According to DFT-r2SCAN, tetragonal Cd1 O1 (space group P4$_2$/mnm, no. 136) has a volume of 17.0 Å³ per atom. In experiments on Cd1 O1 (Fm-3m), the volume is 12.95 Å³/atom (diffraction).
According to PBE+D3(BJ), trigonal Br2 Cd3 Cl6 Zn1 (space group P3m1, no. 156) has a hole mass (harmonic mean over directions) of 0.987 m_e, a shear modulus (Hill average) of 8.97 GPa, a Young's modulus (Hill average) of 23.47 GPa, an elastic constant C11 of 52.14 GPa, an elastic constant C12 of 25.42 GPa and an elastic constant C13 of 9.17 GPa.
At the PET-OMAD-S (machine-learned potential) level, trigonal Al1 Ga1 P1 Sb1 (space group P3m1, no. 156) shows an elastic constant C44 of 25.63 GPa, a Poisson's ratio (Hill average) of 0.290, a Vickers hardness (empirical estimate) of 4.417 GPa, a longitudinal speed of sound in a polycrystal of 4.829 km/s, a transverse speed of sound in a polycrystal of 2.625 km/s and an elastic Debye temperature of 300.6 K.
At the SCAN level, a (100) film of ordered W$_{0.5}$Mo$_{0.5}$Si$_2$ (~8 Å thick ({001} of the parent tetragonal lattice), outermost Si replaced by As) shows a density of states within about 0.2 eV of the Fermi level of 0.680 states/eV per atom.
At the DFT-PBEsol level, a (100)-oriented surface of rutile CrO$_2$ (8.8 Å thick film) shows a density of states within about 0.2 eV of the Fermi level of 0.373 states/eV per atom, a spin polarisation near the Fermi level of 99.95 % and a largest spin moment on one atom of 2.134 μB.
At the DFT-PBEsol level, InW3 (space group Fm-3m) (remark: doubtful: it includes the strain energy of another functional's geometry) shows an energy of mixing from W and In in the Im-3m structure of 573.9 meV/atom.
According to DFT-r2SCAN, monoclinic Al1 As5 Ga7 Sb3 (space group Pm, no. 6) has a hole mass (harmonic mean over directions) of 0.110 m_e.
According to DFT-PBE, a (001)-oriented surface of rock salt YN (space group Fm$\bar{3}$m, no. 225) (4.9 Å thick film) has an ionization potential of 2.92 eV.
According to DFT-PBEsol, monoclinic Al2 In1 N6 Sc3 (space group Cm, no. 8) has a formation energy of -1.36 eV per atom.
At the HSEsol level, the (11-20) surface of Al3PAs2 (space group P3m1) (9.9 Å film) shows an ionization potential of 5.96 eV.
According to DFT-PBEsol, a (010)-oriented surface of orthorhombic ordered CoP$_{0.5}$As$_{0.5}$ (space group Pmn2$_1$, no. 31) (5.2 Å thick film) has a density of states within about 0.2 eV of the Fermi level of 1.001 states/eV per atom.
According to DFT-PBE, a hafnium dopant on a tantalum site (HfTa) (site 3 of 4) in orthorhombic ordered Ta$_{0.5}$Nb$_{0.5}$P (space group Pmm2, no. 25) (25% Hf substitution) has a lattice constant a of 3.347 Å, a lattice constant b of 3.360 Å, a lattice constant c of 23.08 Å, a mean distance from the doped site to its 6 nearest neighbours of 2.614 Å and a change in volume per atom of 1.713 %.
According to DFT-PBE, trigonal C1 Si3 (space group P3m1, no. 156) has a density of states within about 0.2 eV of the Fermi level of 0.238 states/eV per atom and a mean Fermi velocity of 5.343 10⁵ m/s.
According to r2SCAN+rVV10, a (110)-oriented surface of diamond (C) (8.8 Å layer with hydrogen surface passivation) has a calculated smallest direct gap of 2.480 eV. Experimentally, bulk C (diamond, Fd-3m) has a smallest direct gap of 7.3 eV (Γ25'v to Γ15c).
According to PET-MAD-S 1.6 (machine-learned potential), PtZnSn2 (space group P-3m1) has a lowest optical phonon at the zone centre (negative if imaginary) of 61.84 cm⁻¹.
At the DFT-PBE level, an indium dopant on a zinc site (InZn) in orthorhombic Ag6 Si1 Zn1 (space group Pmm2, no. 25) (site fraction 1/4) shows a lattice constant a of 2.967 Å, a lattice constant b of 9.253 Å, a lattice constant c of 5.083 Å, a mean distance from the doped site to its 12 nearest neighbours of 2.966 Å and a change in volume per atom of 2.002 %.
According to HSE03, monoclinic Cl4 Hf1 (space group P2/c, no. 13) has a calculated band gap of 4.96 eV.
At the DFT-PBEsol level, a (100)-oriented surface of orthorhombic ordered Zr$_{0.5}$Ti$_{0.5}$O$_2$ (space group Pmma, no. 51) (5.8 Å thick film) shows a surface energy of 0.84 J/m².
According to HSE06@PBE, the (110) surface of NaLiSe (space group F-43m) (18.4 Å film) (remark: doubtful: the cells may differ in a second way, such as a distortion that only some of them made, so their differences needn't come from the stated change) has an ionization potential of 5.09 eV.
According to HSE06@PBE, zinc-blende BP (space group F-43m) has a calculated band gap of 1.96 eV. Experiment gives BP (F-43m) a band gap of 2.0 eV (adamantine, 300 K).
At the DFT-r2SCAN level, the (110) surface of rock-salt SrSe (space group Fm-3m) (6.6 Å film) shows a mean distance to the nearest neighbour of 3.086 Å, a distance between the film's outermost nuclei of 4.413 Å and a shortest distance between two atoms of 3.042 Å.
According to Stillinger-Weber (force field), trigonal Cd2 Hg1 S1 Se2 (space group P3m1, no. 156) has a bulk modulus of 55 GPa.
At the PBE+D4 level, In3GaSe3S (space group Cm) shows a mean electron effective mass of 0.10 electron masses.
At the DFT-r2SCAN level, TiTaW (space group Imma) shows a density of states within about 0.4 eV of the Fermi level of 0.740 states/eV per atom.
According to DFT-r2SCAN, a (010)-oriented surface of monoclinic Co4 Hf1 Si4 Zr1 (space group C2/m, no. 12) (3.7 Å thick film) (remark: doubtful: it includes the strain energy of another functional's geometry) has a surface energy of 2.58 J/m².
According to WC, orthorhombic Fe1 Ni2 W7 (space group Amm2, no. 38) (remark: doubtful: it includes the strain energy of another functional's geometry) has an energy of mixing from Fe4Ni and W4Ni in the Fmmm structure of 60.78 meV/atom.
According to HSE06@PBE, a (10$\bar{1}$0)-oriented surface of wurtzite MgTe (8.0 Å thick film) has a calculated band gap of 3.24 eV. In the lab, bulk MgTe (β, wurtzite, P63mc) shows a band gap of 3.49 eV (direct).
At the DFT-HSE06 level, a (001)-oriented surface of monoclinic O4 W1 Zn1 (space group P2/c, no. 13) (7.5 Å thick film) shows a calculated band gap of 4.18 eV.
According to DFT-PBEsol, a (100)-oriented surface of tetragonal B1 S3 Sc1 (space group I$\bar{4}$m2, no. 119) (5.1 Å thick film) has a mean distance to the nearest neighbour of 2.067 Å, a distance between the film's outermost nuclei of 5.152 Å and a shortest distance between two atoms of 1.838 Å.
At the PET-OMat-S (machine-learned potential) level, a (010)-oriented surface of orthorhombic Ge1 Ni1 Pd1 Si1 (space group Pmn2$_1$, no. 31) (11.1 Å thick film) shows a surface energy of 1.18 J/m².
According to DFT-PBEsol, a (001)-oriented surface of cubic Ba1 Pt1 Si1 (space group P2$_1$3, no. 198) (13.3 Å thick film) has a work function of 3.08 eV.
According to DFT-r2SCAN, rhombohedral C2 Ge3 Si3 Sn2 (space group R3m, no. 160) (remark: doubtful) has a density of states within about 0.2 eV of the Fermi level of 0.101 states/eV per atom.